Computed values

- VRuB4 in Pmmn: DFT-r2SCAN magnetization M 0.00 μB/atom
- AgGa5S8 in No. 111: DFT-r2SCAN magnetization M 0.00 μB/atom
- calcium imide (CaNH) in No. 160: vdW-DF3-opt2 magnetization M 0.00 μB/atom
- WSiP3 in No. 156: rev-vdW-DF2 magnetization M 0.00 μB/atom
- MnCu3 in No. 139: DFT-r2SCAN magnetization M 0.00 μB/atom
- PbCdSiS4 in No. 62: r2SCAN+rVV10 magnetization M 0.00 μB/atom
- Ba3Al7Si16 in No. 218: DFT-r2SCAN magnetization M 0.00 μB/atom
- ScSnS3 in No. 151: DFT-r2SCAN magnetization M 0.00 μB/atom
- NaHg4 in I4/m: DFT-r2SCAN magnetization M 0.00 μB/atom
- Hg2PtSnSe4 in I-4: r2SCAN+rVV10 magnetization M 0.00 μB/atom
- Co2MnSn in Fm-3m: DFT-r2SCAN magnetization M 1.30 μB/atom [experiment: saturation moment per atom = 1.27 μB (saturation magnetisation)]
- K3GaI6 in Cmc21: DFT-r2SCAN magnetization M 0.00 μB/atom
- Zr3MnFe8 in No. 160: DFT-r2SCAN magnetization M 1.57 μB/atom
- La4AsS3 in No. 139: DFT-r2SCAN magnetization M 0.00 μB/atom
- NaNbO3 in R3c: r2SCANh magnetization M 0.00 μB/atom
- ScBeB2 in No. 63: DFT-r2SCAN magnetization M 0.00 μB/atom